Simulation summary

According to r2SCAN, CSiO₄ (P2₁) has a calculated direct band gap of 7.125 eV.

According to PBE0, anatase (TiO₂) has a calculated direct band gap of 4.792 eV. When TiO2 (I41/amd) is measured, the smallest direct gap is 3.98 eV (anatase, experiment quoted from earlier work).

At the PBE level, BiPt₂ (P4/nmm) shows a mean atomic volume of 20.1 Å³/atom.

At the HSE06 level, Ru₂LaKO₆ (Imm2) (remark: doubtful: the run may have ended in a false, metastable or unconverged electronic or spin state) shows a calculated band gap of 0.00 eV.

At the r2SCAN level, a sheet of WZrTiS6 shows a density of states within about 0.2 eV of the Fermi energy of 0.603 states/eV per atom.

At the MACE-MPA-0 (machine-learned potential) level, NiZrSi₂ (Pmn2₁) (under biaxial strain of +0.8% in the (001) plane) shows a ΔE vs. the undeformed cell of 1.454 meV per atom and an average in-plane stress (tensile positive) of 2.032 GPa.

At the GLLB-SC level, rhombohedral TiBaO₃ (R3m) ((0001)-plane biaxial strain: +2.4%, cell clamped out of plane) (remark: doubtful) shows a hole effective mass (harmonic mean over directions) of 1.666 m_e.

At the LDA level, Cr₂Ag₆O₈BrCl (P4mm) shows a cell length a of 7.162 Å, a c of 5.207 Å, a theoretical density of 6.183 g cm⁻³, a mean NN distance of 1.996 Å, a d_min(Br–first shell) of 2.513 Å and a d_max from Br to its first coordination shell of 2.701 Å.

According to r2SCAN, IrYC₂ (Amm2) has a density of states within about 0.2 eV of the Fermi energy of 0.218 states/eV per atom and a mean magnitude of the group velocity on the Fermi surface of 4.151 10⁵ m/s.

According to rSCAN, In2GaScN4 (Pm) has a mean atomic volume of 14.2 Å³/atom.

According to PBE, Ni₃PtCo₃Fe (P4mm) (uniaxially strained by +2% along [001]) has a cell length a of 3.584 Å, a c of 7.310 Å, a theoretical density of 10.68 g cm⁻³, a mean NN distance of 2.523 Å, a d_min(Ni–first shell) of 2.516 Å and a d_max from Ni to its first coordination shell of 2.623 Å.

According to PW91, Si₂CO₆ (C222) has a m_e* of 0.55 m_e.

At the PBEsol level, a two-dimensional crystal of PtZrS₂Se₂ (biaxial in-plane strain ε = +1.5%) (remark: without LO-TO splitting) shows a highest Γ-point phonon frequency of 371 cm^-1.

At the PBE level, GaFeCs₂S₄ (C2) (remark: doubtful) shows a m_e* of 3.92 m_e.

According to PBEsol, Cu₂Ni₃Co₃ (Pmm2) (under biaxial strain of +1% in the (100) plane) has a d_max from Cu to its first coordination shell of 2.542 Å and a perpendicular strain ε_⊥ along the (100) normal of -0.648 %.

According to PBE, B₄SbP₃ (P4̄3m) (under biaxial strain of +1% in the (110) plane) has a hole effective mass (harmonic mean over directions) of 0.293 m_e, a ΔE vs. the undeformed cell of 2.839 meV per atom and an average in-plane stress (tensile positive) of 3.476 GPa.

At the PBEsol level, TiHf3O8 (Cmmm) shows a mean atomic volume of 11.8 Å³/atom.

At the TPSS level, M'-YTaO4 (P2/c) (-1% biaxial strain in the (100) plane) shows a m_e* of 1.69 m_e.

At the PBEsol level, NiFe (R3̄m) shows a mean atomic volume of 10.8 Å³/atom. As measured, NiFe (P4/mmm) has a volume of 11.49 Å³/atom (diffraction).

At the MACE-MPA-0 (machine-learned potential) level, Zn₂SSe (R3̄m) shows a frequency of the lowest Γ-point optical mode (negative values denote imaginary frequencies) of -68.82 cm^-1.

According to LAK, A15 V₃Si has a mean atomic volume of 13.3 Å³/atom. In the lab, it shows a volume of 13.03 Å³/atom (diffraction).

According to optB88-vdW, GeSiCSn (P3m1) (remark: doubtful: it includes the strain energy of another functional's geometry) has a heat of formation of 0.46 eV atom⁻¹.

According to PET-MAD-S 1.6+D3(BJ) (machine-learned potential), Sc₂YN₃ (Immm) has a mean atomic volume of 12.3 Å³/atom.

According to PBE+D3(BJ), GaInPAs (R3m) has a frequency of the lowest Γ-point optical mode (negative values denote imaginary frequencies) of 50.04 cm^-1.

At the PBE level, BiLi (P4/mmm) shows a theoretical density of 7.477 g cm⁻³, a mean NN distance of 3.179 Å, a cell length a of 3.387 Å, a c of 4.180 Å and an average nearest-neighbor distance at the 12-coordinate Li site of 3.248 Å. As measured, BiLi (P4/mmm) has a density of 7.43 g/cm³ (tetragonal, X-ray) and a = 4.75 Å (L1_0, face-centred tetragonal cell).

According to PBE+D3(BJ), MoWS₂Se₂ (Cm) (under biaxial strain of +0.5% in the (100) plane) has a mean atomic volume of 18.7 Å³/atom.

According to PBEsol+D3, Cd₄STe₃ (Pmm2) (remark: without LO-TO splitting) has a highest Γ-point phonon frequency of 279 cm^-1.

According to PET-OMat-S (machine-learned potential), Mg6Zn2CN (P4/mmm) has a mean atomic volume of 16.4 Å³/atom.

According to PET-OMat-S (machine-learned potential), FeLi₃N₂ (Ibam) has an isotropic shear modulus μ (Hill approximation) of 67.15 GPa, a VRH-averaged elastic modulus E of 163.1 GPa, a Poisson's ratio (Voigt–Reuss–Hill average) of 0.214, a polycrystalline P-wave velocity of 7.598 km s⁻¹, a v_t (polycrystal) of 4.582 km s⁻¹ and a Debye temperature (elastic) of 723.6 K.

According to PBE+U, pyrophanite (TiMnO₃) (uniaxially strained by +2% along [0001]) (remark: doubtful) has a m_e* of 3.13 m_e.

At the PBE level, Ag₄NaBr₅ (C2/m) (under biaxial strain of +2.4% in the (001) plane) shows a m_e* of 0.22 m_e.

According to PBE, NiAg2Hg (C2/m) has a heat of formation of 0.16 eV atom⁻¹.